First-principles data

Au1 Pd1 Zn1 (space group I4mm, tetragonal), +0.75% isotropic strain within the (001) plane; PBEsol (remark: without LO-TO splitting); ω_max(Γ) 201 1/cm
Cd1 Cu2 Se1 Si1 Te3 (space group Cm, monoclinic), -3% uniaxial deformation along [100]; r2SCAN (remark: without LO-TO splitting); ω_max(Γ) 373 1/cm
Mg1 O8 P2 Si1 (space group C2/m, monoclinic); r2SCAN (remark: without LO-TO splitting); ω_max(Γ) 1258 1/cm
Ag1 Cu1 Rb2 Se4 Zn2 (space group C2/m, monoclinic), -0.8% uniaxial deformation along [100]; PBEsol (remark: without LO-TO splitting); ω_max(Γ) 314 1/cm
InAs (space group P4/nmm); rVV10 (remark: without LO-TO splitting); ω_max(Γ) 171 1/cm; vs lab value: InAs (F-43m): highest zone-centre phonon 221.8 cm⁻¹ (polycrystal, 295 K, micro-Raman)
Ag3TaSe2Te2 (space group Cmm2); PET-MAD-S 1.6 (machine-learned potential) (remark: without LO-TO splitting); ω_max(Γ) 252 1/cm
Sr3Ti2HfO9 (space group P-3m1); PBEsol (remark: without LO-TO splitting); ω_max(Γ) 852 1/cm
monoclinic arsenic triselenide, +0.75% isotropic strain within the (010) plane; r2SCAN+D3(BJ) (remark: without LO-TO splitting); ω_max(Γ) 283 1/cm
beta-indium monoselenide, -0.5% uniaxial deformation along [11-20]; LDA (remark: without LO-TO splitting); ω_max(Γ) 232 1/cm; vs lab value: unstrained InSe (P63/mmc): highest zone-centre phonon 227 cm⁻¹ (micro-Raman at room temperature)
Cu3 Ge1 La4 (space group Pmm2, orthorhombic), +0.8% isotropic strain within the (001) plane; PET-MAD-S 1.6 (machine-learned potential) (remark: without LO-TO splitting); ω_max(Γ) 169 1/cm
Ra2ZnF6 (space group P-3m1), on the lattice of Ba2ZnF6; r2SCAN (remark: without LO-TO splitting); ω_max(Γ) 466 1/cm
N3 O1 Zr4 (space group Cmmm, orthorhombic); MACE-MPA-0 (machine-learned potential) (remark: without LO-TO splitting); ω_max(Γ) 563 1/cm
Al2 Cu3 In1 (space group P4/mmm, tetragonal); PBEsol (remark: without LO-TO splitting); ω_max(Γ) 299 1/cm
Au2 Ca1 Si1 (space group R-3m, rhombohedral); PBEsol (remark: without LO-TO splitting); ω_max(Γ) 259 1/cm
Ba1 La1 N1 O1 (space group R3m, rhombohedral), +1.5% biaxial (10-10) strain at constant perpendicular cell length; MACE-MPA-0 (machine-learned potential) (remark: without LO-TO splitting); ω_max(Γ) 400 1/cm
GaAlPBi (space group Pmm2); PBEsol (remark: without LO-TO splitting); ω_max(Γ) 381 1/cm
2H delafossite copper aluminum oxide, +0.8% isotropic strain within the (10-10) plane; r2SCAN (remark: without LO-TO splitting); ω_max(Γ) 851 1/cm; vs lab value: unstrained CuAlO2 (delafossite 3R, R-3m): highest zone-centre phonon 773 cm⁻¹ (powder, 300 K, Raman spectroscopy)
Al1 H5 K2 (space group P4/mmm, tetragonal); N12 (remark: without LO-TO splitting); ω_max(Γ) 1506 1/cm
Be1 P1 Rb1 (space group P-6m2, hexagonal), with the lattice vectors of RbBeAs; r2SCAN (remark: without LO-TO splitting); ω_max(Γ) 492 1/cm
Co1 Pd7 (space group Fm-3m, cubic); PBEsol (remark: without LO-TO splitting); ω_max(Γ) 249 1/cm
Ca2 F1 P1 (space group Pmmn, orthorhombic), +3% biaxial (001) strain at constant perpendicular cell length; PBEsol (remark: without LO-TO splitting); ω_max(Γ) 309 1/cm
Al2 Li1 Y3 (space group P4/mmm, tetragonal); PET-MAD-S 1.6 (machine-learned potential) (remark: without LO-TO splitting); ω_max(Γ) 318 1/cm
Ba4 Ge1 P1 (space group P4/mmm, tetragonal), under +1.8% shear between [110] and [001]; HISS (remark: without LO-TO splitting); ω_max(Γ) 191 1/cm
Al1 Au1 S2 (space group P2/c, monoclinic); PBEsol (remark: without LO-TO splitting); ω_max(Γ) 442 1/cm
Al2 Co1 Fe1 (space group Fm-3m, cubic); PET-OMAD-S (machine-learned potential) (remark: without LO-TO splitting); ω_max(Γ) 363 1/cm
F6 Rh1 Sb1 (space group R-3, rhombohedral); PBEsol (remark: without LO-TO splitting); ω_max(Γ) 516 1/cm
Co2 Ge2 Lu1 (space group I4/mmm, tetragonal), -3% uniaxial deformation along [001]; HSE06 (remark: without LO-TO splitting); ω_max(Γ) 328 1/cm
HgZnSTe (space group I212121), +0.75% uniaxial strain along [001]; r2SCAN (remark: without LO-TO splitting); ω_max(Γ) 289 1/cm
SiSe2 (space group I-42d), +3.6% biaxial strain in the (001) plane; r2SCAN (remark: without LO-TO splitting); ω_max(Γ) 448 1/cm; vs lab value: unstrained SiSe2 (bulk chain structure of edge-sharing tetrahedra, Ibam): highest zone-centre phonon 515 cm⁻¹ (Raman)
TeBr3 (space group Cm), at 1.5 GPa; PET-OMat-S+D3(BJ) (machine-learned potential) (remark: without LO-TO splitting); ω_max(Γ) 225 1/cm
CsHF (space group C2/m); PET-MAD-S 1.6 (machine-learned potential) (remark: without LO-TO splitting); ω_max(Γ) 4230 1/cm
Co7 Ti1 (space group Fm-3m, cubic), with the lattice vectors of TiRh7; MACE-MPA-0 (machine-learned potential) (remark: without LO-TO splitting); ω_max(Γ) 148 1/cm